Calculated properties

monoclinic FeMg2SbO6 (P21/m) by r2SCAN+U => volume 10.3 Å³ per atom
triclinic C6H6AgClN4O4 (P-1) by r2SCAN+rVV10 => volume 10.8 Å³ per atom [measured: volume = 11.52 Å³/atom (298 K, diffraction)]